DFT results

hcp palladium; r²SCAN; mean Fermi velocity: 2.562 10⁵ m/s; shear modulus (Hill average): 29.61 GPa; Young's modulus (Hill average): 84.31 GPa; elastic constant C11: 237.5 GPa; elastic constant C12: 197.2 GPa; elastic constant C13: 129.5 GPa; vs measured: Pd (fcc, Fm-3m): shear modulus 46.1 GPa, Young's modulus 115 GPa (293 K, static)
sodium orthothioborate [C2/c, #15], +1.5% shear strain between [001] and [010]; GGA-PBEsol (remark: without LO-TO splitting); highest zone-center phonon: 797 cm⁻¹
HfZrO4 [P-4m2], +1.5% biaxial strain in the (001) plane, other dimensions held; HSE06@PBE; theoretical band gap: 6.08 eV
Ga3B3N5As [P3m1], -0.8% biaxial strain in the (0001) plane; PBE+D3(BJ); strain normal to the (0001) plane: 0.057 %
LaLi4Ba [F-43m, #216]; GGA-PBEsol; volume: 28.6 Å³ per atom
AlY2InN4 [P-4m2, #115], -1% uniaxial strain along [100]; GGA-PBE; energy relative to the unstrained cell: 0.458 meV/atom; uniaxial stress, positive in tension: -0.961 GPa
GeBi2Sb2Se7 [P-3m1, #164]; GGA-PBEsol (remark: doubtful: the gap is so narrow that the bands may be crossed or inverted); theoretical smallest direct gap: 0.021 eV
ZrGeSi4N8 [Pm]; r²SCAN; formation energy: -1.05 eV per atom
PbPtSeTe [P4/mmm, #123]; r²SCAN; lattice constant a: 4.079 Å; lattice constant c: 5.953 Å; density: 10.21 g/cm³; mean distance to the nearest neighbour: 2.885 Å
monoclinic zinc tungstate; GGA-PBE; lattice constant a: 4.739 Å; lattice constant b: 5.819 Å; lattice constant c: 4.978 Å; density: 7.579 g/cm³; mean distance to the nearest neighbour: 1.893 Å; β of the conventional cell: 90.88 °; vs measured: a = 4.699, b = 5.729, c = 4.937 Å (single crystal, 293 K, single-crystal X-ray diffraction, on the paper's own axes), density 7.87 g/cm³
Ni2Co3Si10 [Immm, #71], -1% biaxial strain in the (001) plane; r²SCAN; volume: 12.5 Å³ per atom
ZnCdMgO3 [P3m1, #156], +2% biaxial strain in the (11-20) plane; HSE06@PBE; theoretical smallest direct gap: 2.493 eV
silver nitrate [R-3c, #167]; CHGNet 0.3.0 (machine-learned potential); volume: 14.6 Å³ per atom; vs measured: AgNO3 (Pbca): volume 12.97 Å³/atom (diffraction)
ZnSiN2 [P3m1]; DFT-LDA (remark: doubtful); electron effective mass: 0.34 electron masses
SnSSe, 2D sheet; GGA-PBE; theoretical smallest direct gap: 0.572 eV
SnGe3 [P3m1, #156], +1.6% biaxial strain in the (0001) plane, other dimensions held; DFT-LDA; theoretical band gap: 0.00 eV